{"compound": "Ni3Sn-type Sc₃In", "method": "PBEsol", "V/N [A^3/atom]": 22.3, "expt.": "volume = 23.13 Å³/atom (diffraction)"}
{"compound": "SrCaRhGa", "space_group": "R3m, No. 160", "method": "r2SCAN+rVV10", "V/N [A^3/atom]": 30.1}
{"compound": "InB₃P₂As₂", "space_group": "Amm2, No. 38", "method": "TM", "V/N [A^3/atom]": 15.8}
{"compound": "ZrAl3", "space_group": "R-3m", "method": "PBEsol", "V/N [A^3/atom]": 16.9, "expt.": "ZrAl3 (I4/mmm): volume = 17.28 Å³/atom (diffraction)"}
{"compound": "PbSi4GeC4", "space_group": "Cm", "method": "PBEsol", "V/N [A^3/atom]": 13.4}
{"compound": "In3GaSb2As6", "space_group": "P3m1", "method": "r2SCAN", "V/N [A^3/atom]": 28.7}
{"compound": "Hg₄SSe₂Te", "space_group": "C2/m, No. 12", "method": "r2SCAN+SOC", "V/N [A^3/atom]": 24.1}
{"compound": "Hf₂PtSe₃STe₂", "space_group": "Cm, No. 8", "method": "r2SCAN+D3(BJ)", "V/N [A^3/atom]": 25.3}
{"compound": "LuTi₂Ga₄", "space_group": "I4/mmm, No. 139", "method": "OFR2", "V/N [A^3/atom]": 16.8}
{"compound": "Au₃PSe₄", "space_group": "I4̄2m, No. 121", "method": "SevenNet-0 (machine-learned potential)", "V/N [A^3/atom]": 25.3}
{"compound": "Zr₂VN₃", "space_group": "Amm2, No. 38", "method": "r2SCAN", "V/N [A^3/atom]": 11.1}
{"compound": "NiMoF₆", "space_group": "R3̄, No. 148", "method": "HSE06", "V/N [A^3/atom]": 13.6}